Calculated properties

GGA-PBE predicts that BiO4Sb (Cmmm) (under uniaxial strain of +1.6% in the [010] direction) has a static relative permittivity of 27.0. As measured, unstrained BiO4Sb (C2/c) has a static permittivity of 19.3 (powder, microwave dielectric measurement).